- As2 Be1 Th1 (P2$_{1}$/c, monoclinic): DFT (r2SCAN) theoretical density 7.53 g cm⁻³, decomposition energy (negative if stable) 112 meV per atom, cohesion energy 4.74 eV/atom
- half-Heusler LuNiBi (F-43m), (110) surface, no spin: DFT (r2SCAN) work function 3.65 eV
- BN (boron nitride) (P$\bar{6}$m2, hexagonal): hybrid DFT (HSE06) theoretical E$_{g}$^dir 5.95 eV [lab value: BN (hexagonal (layered), P63/mmc): smallest direct gap 6.42 eV (film, 300 K, photocurrent excitation spectroscopy)]
- Li3 S2 Se4 Zr3 (Fddd, orthorhombic): DFT (r2SCAN) formation enthalpy -1.57 eV/atom
- CuCd2AlSe4 (I-42m): r2SCAN+rVV10 theoretical density 5.31 g cm⁻³, decomposition energy (negative if stable) 13 meV per atom, cohesion energy 3.39 eV/atom
- O6 Po1 Ti2 (C2/c, monoclinic): hybrid DFT (HSE06) (remark: without LO-TO splitting) maximum zone-center phonon frequency (no LO-TO splitting) 734 cm⁻¹
- In4 Mn1 O8 Zn1 (F$\bar{4}$3m, cubic): r2SCAN+U formation enthalpy -1.90 eV/atom
- Cu2 Ge1 O4 Zn1 (P2/m, monoclinic), temperature: 300: DFT (r2SCAN) lattice thermal conductivity along the most conductive direction at 300 K (BTE, r2SCAN) 21.07 W/(m·K), direction-averaged phonon thermal conductivity of the isotopically pure crystal at 300 K from the Boltzmann transport equation with r2SCAN 13.81 W/(m·K), four-phonon scattering fraction for heat-carrying modes at 300 K from the Boltzmann transport equation with r2SCAN 16.0 %, mean free path above which phonons carry half of the heat at 300 K (Boltzmann transport, r²SCAN) 117.8 nm, r2SCAN phonon thermal conductivity in the a direction at 300 K from Boltzmann transport theory 8.32 W/(m·K), b-axis lattice thermal conductivity at 300 K from the Boltzmann transport equation with r2SCAN 11.27 W/(m·K)